BaMgOTe (No. 186) by HSEsol → calculated VBM–CBM gap 3.63 eV
Li3Ni2Sc3O8 (No. 22) by r²SCAN+U → calculated VBM–CBM gap 3.88 eV
Cs2MgH4 (I4/mmm) by r²SCANh → calculated VBM–CBM gap 4.11 eV
WBr2Cl2 (No. 65) by r²SCAN+U+rVV10 → calculated VBM–CBM gap 1.16 eV
VReCl6 (R3) by r²SCAN+rVV10 → calculated VBM–CBM gap 0.92 eV
CuGaBr4 (No. 112) by HSE06+D3 → calculated VBM–CBM gap 3.38 eV
NaAlS2 (C2) by r²SCANh → calculated VBM–CBM gap 4.18 eV
Ba2Cu2Cd2S5 (C2/m) by HSE06 → calculated VBM–CBM gap 2.16 eV; vs observed: band gap = 2.21 eV (UV-vis diffuse reflectance)
PbMg2I6 (No. 148) by vdW-DF-cx → calculated VBM–CBM gap 3.10 eV
KBaYWO6 (No. 216) by HSE06 → calculated VBM–CBM gap 3.94 eV
Al(SO4)F (No. 33) by an optimally tuned hybrid → calculated VBM–CBM gap 11.39 eV
L21 Pd2ZrSn by r2SCAN → calculated VBM–CBM gap 0.00 eV
C4O2N4S2 (No. 12) by PBE+D3 → calculated VBM–CBM gap 2.34 eV
Li7Bi2S3Br7 (No. 156) by r²SCAN+D4 → calculated VBM–CBM gap 0.43 eV
Pb2BiSbO6 (R3) by r²SCAN+rVV10 → calculated VBM–CBM gap 2.44 eV
cubic CsSnBr3 (No. 221), start: r²SCAN by GW (G₀W₀@r²SCAN) → calculated VBM–CBM gap 1.16 eV
GdCo2B2 (No. 139) by PBE → calculated VBM–CBM gap 0.00 eV
ilmenite MgTiO3 by HSE06 → calculated VBM–CBM gap 5.38 eV; vs observed: band gap = 3.7 eV (298 K)
Cs2PoF6 (No. 225) by DD-r²SCANH with spin-orbit coupling → calculated VBM–CBM gap 7.49 eV
Tl2HgTiTe4 (No. 121) by HSE06 → calculated VBM–CBM gap 1.33 eV
Y2Si2O7 (P41212) by HSE06 → calculated VBM–CBM gap 6.94 eV
Li2PtO3 (No. 12) by G0W0 with spin-orbit coupling → calculated VBM–CBM gap 3.97 eV; vs observed: band gap = 2.3 eV (UV-visible reflectance)
Cs2AgCl4 (No. 123) by HSE06 → calculated VBM–CBM gap 1.71 eV
NaCrS2 (No. 164) by r²SCAN+rVV10 → calculated VBM–CBM gap 1.89 eV